At the HSE06 level, Si incorporated on the In sublattice (SiIn) (next to 1 As and 3 P) in ordered In0.5Ga0.5P0.75As0.25 [Cm, monoclinic] (25% Si doping) shows a calculated widest gap in the density of states around EF of 1.293 eV and a calculated HOMO-LUMO gap of 0.000 eV.
According to mBEEF, Ga6PAs2Sb3 [Cm, monoclinic] has a calculated electronic band gap of 0.22 eV.
According to v2-sregTM, a neutral missing Zr atom (VZr) in ZrNiCu4 [F-43m, cubic] (24 atoms/cell) has a density of states N(E) averaged over approximately EF ± 0.4 eV of 0.548 states/eV per atom.
According to r2SCAN, NiAl2O4 [I41/amd] has a spin polarization near the Fermi level of -100 %.
At the r2SCAN+D3(BJ) level, Cu incorporated on the Si sublattice (CuSi) in Sr2Ir2GaSi [P4mm, tetragonal] (1 in every 4 substituted) shows a density of states N(E) averaged over approximately EF ± 0.4 eV of 0.378 states/eV per atom.
At the DD-RSH-CAM level, a neutral Sc vacancy (site 1 of 2) in Y2Sc3GaN6 [C2/m] (36-atom cell) shows a calculated widest gap in the density of states around EF of 1.161 eV, a calculated HOMO-LUMO gap of 0.000 eV and a maximum local spin moment of 0.160 μ_B.
According to PBEsol, Mn incorporated on the Ni sublattice (MnNi) in PdCo2NiGe2 [P3m1, trigonal] (1 in every 6 substituted) (remark: doubtful) has a total spin magnetic moment of the cell of 6.084 μ_B.
At the PBEsol level, Ga incorporated on the Sb sublattice (GaSb) in Au2Sb [P6_3/mmc, hexagonal] (1 in every 8 substituted) shows a density of states N(E) averaged over approximately EF ± 0.4 eV of 0.360 states/eV per atom.
According to r2SCAN, Pb2SeO4F2 [C2/c, monoclinic] has an average volume per atom of 15.2 Å^3/atom.
At the optB88-vdW level, a (110)-oriented surface of Y2PtIn [P4/mmm, tetragonal] (10.0 Å thick film) shows an electron work function of 2.98 eV.
At the SevenNet-0 (machine-learned potential) level, VIrCoAl [F-43m, cubic] shows an average volume per atom of 13.2 Å^3/atom.
Experimentally, EuH2 (Pnma) has a band gap of 1.85 eV (optical absorption). According to HSE06, EuH2 (europium(II) hydride) [Pnma, orthorhombic] has a calculated electronic band gap of 1.49 eV.